Simulation summary

formula & space group & case & functional & remark & result & observed \\
\hline
SrMg$_{2}$O$_{3}$ (010) & Immm & slab thickness = 6.2 Å & PBEsol+D3 & - & electron affinity 1.37 eV & - \\
Sc2PdZn5 & P21/m & neutral Zn vacancy (10-fold site), 32-atom cell & HISS & - & density of states within about 0.4 eV of the Fermi level 0.381 states/eV per atom & - \\
PuOs2Si2 & I4/mmm & (100) surface, 4.1 Å film & r²SCAN & doubtful & work function 4.36 eV & - \\
indium nitride & F$\bar{4}$3m & P substituting for In, 1-in-16 replacement & HSE & doubtful: it includes the strain energy of another functional's geometry & substitution energy 0.17 eV & - \\
GaAl$_{3}$N$_{3}$Sb & P3m1 & - & r²SCAN+rVV10 & - & density of states within about 0.2 eV of the Fermi level 0.130 states/eV per atom & - \\
Cs2Mn3Se4 & Ibam & neutral Se vacancy, 36-atom cell, from the pure elements & r²SCAN & not the ground state & defect formation energy 3.88 eV & - \\
ZrPdAg (110) & I4mm & slab thickness = 12.3 Å & mBEEF & doubtful: it includes the strain energy of another functional's geometry & surface energy 1.34 J/m² & - \\
Hf$_{4}$Ta$_{2}$NbC$_{7}$ & C2/m & - & SCAN & doubtful: it includes the strain energy of another functional's geometry & energy of mixing from Hf4Nb3C7 and Hf4Ta3C7 in the C2/m structure -0.904 meV/atom & - \\
ordered LaFeGe$_{0.5}$Si$_{0.5}$ & P4mm & Al substituting for Si, 1-in-4 replacement & r²SCAN+SOC & - & substitution energy 1.30 eV & - \\
Zr3AlS & Cmcm & Hf substituting for Zr (15-fold site), 1 in 18 & r²SCAN & - & density of states within about 0.4 eV of the Fermi level 0.631 states/eV per atom & - \\
ThAu$_{2}$Si$_{2}$ & I4/mmm & - & GGA-PBEsol & - & energy of formation -0.63 eV per atom & - \\
HfZr$_{2}$Ru$_{3}$ & P4/mmm & Nb substituting for Hf, 1-in-4 replacement & GGA-PBEsol & - & substitution energy 1.21 eV & - \\
Cs$_{3}$CoCl$_{5}$ & I4/mcm & neutral native Cl interstitial, 36-atom simulation cell & r²SCAN & - & calculated widest gap near the Fermi level 0.933 eV; calculated gap between filled and empty levels 0.000 eV & - \\
SrV2O5 & P21/m & neutral O vacancy (next to 3 V), 32-atom cell & vdW-DF-cx & - & calculated widest gap near the Fermi level 0.301 eV; calculated gap between filled and empty levels 0.301 eV & - \\
Ge$_{5}$Te$_{6}$ & C2/m & - & HSE & - & calculated band gap 0.00 eV & - \\
ordered Ga$_{0.75}$Al$_{0.25}$As$_{0.5}$Sb$_{0.5}$ (010) & Cm & slab thickness = 4.2 Å & r²SCAN & - & calculated band gap 1.70 eV & - \\
Pd$_{7}$In & I4/mmm & - & GGA-PBEsol & - & elastic constant C33 227.3 GPa; elastic constant C44 82.74 GPa; Poisson's ratio (Hill average) 0.372; longitudinal speed of sound in a polycrystal 4.675 km/s; transverse speed of sound in a polycrystal 2.108 km/s; elastic Debye temperature 286.6 K & - \\
ScPdAuZn (110) & F$\bar{4}$3m & slab thickness = 13.5 Å & mTASK & - & density of states within about 0.2 eV of the Fermi level 0.436 states/eV per atom & - \\
WMo2VTe8 & P-6m2 & neutral Mo interstitial, 36-atom cell, from the pure elements & MACE-MPA-0 (machine-learned potential) & doubtful: it includes the strain energy of another functional's geometry & defect formation energy 1.18 eV & - \\
dibarium silicide (010) & Pnma & slab thickness = 10.5 Å & WC & - & electron affinity 0.49 eV & - \\
Sc$_{2}$Cu$_{2}$Hf$_{2}$AsS$_{7}$ & P1 & two dopants in close proximity & WC & doubtful: it includes the strain energy of another functional's geometry & interaction energy of the pair (negative for attraction) -0.881 eV & - \\
Cu3Ti-type Cu$_{3}$Sn & - & - & r²SCAN+SOC & - & volume 14.0 Å³ per atom & volume 14.05 Å³/atom (diffraction) \\
AuIn2 & Fm-3m & Ag substituting for In, 3.12% Ag & MVS & doubtful & density of states within about 0.4 eV of the Fermi level 0.346 states/eV per atom & - \\
GST124 & R3m & - & HSE & - & calculated widest gap near the Fermi level 0.422 eV; calculated gap between filled and empty levels 0.422 eV & - \\